Simulation summary

ε-FeSi; r2SCAN+D3 (remark: the highest of several); LO phonon at Γ: 530 cm⁻¹
orthorhombic GeSe; r2SCAN0; electronic permittivity: 9.66
rock-salt RbF (Fm-3m); r2SCAN+D3; isotropic shear modulus: 14.5 GPa; isotropic Young's modulus: 37.8 GPa; isotropic Poisson's ratio: 0.303; elastic constant C11: 70.1 GPa; elastic constant C12: 12.9 GPa; elastic constant C13: 12.9 GPa; vs experiment: shear modulus = 12.7 GPa, Young's modulus = 33.35 GPa (NaCl structure, polycrystal, 298 K, Voigt-Reuss-Hill average of single-crystal constants, from single-crystal elastic constants), Poisson's ratio = 0.303 (rock salt, single crystal, 300 K, Hill average from single-crystal constants, ultrasonic pulse), C11 = 57 GPa (rock salt, single crystal), C12 = 14 GPa (NaCl type, single crystal, 298 K)
Ag2MoO4 (Fd-3m), geometry: r2SCAN; r2SCAN with independent particles and HSE06's gap, where absorption reaches 1 per μm; calculated optical gap: 4.04 eV; vs experiment: optical gap = 3.38 eV (the highest of five samples, the lowest being 3.30 eV, at an unstated temperature, by diffuse reflectance, on a powder)
Na2In2SiS6 (Cc); r2SCAN+D4; lattice constant a: 12.066 Å; lattice constant b: 7.790 Å; lattice constant c: 12.245 Å; cell angle β: 108.63 degrees
KInSe2 (C2/c); PBEsol; lattice constant a: 11.429 Å; lattice constant b: 11.441 Å; lattice constant c: 15.652 Å; cell angle β: 100.04 degrees
alpha-BiB3O6, geometry: r2SCAN; r2SCAN with independent particles and HSE06's gap; electronic permittivity: 3.25; vs experiment: electronic permittivity = 3.3 (monoclinic, single crystal, along c, 300 K, polarized IR reflectivity)
orthorhombic K3SbS4; rVV10 (remark: without LO-TO splitting); highest zone-center phonon frequency: 348 cm-1; vs experiment: highest zone-centre phonon = 390 cm⁻¹ (powder, Raman)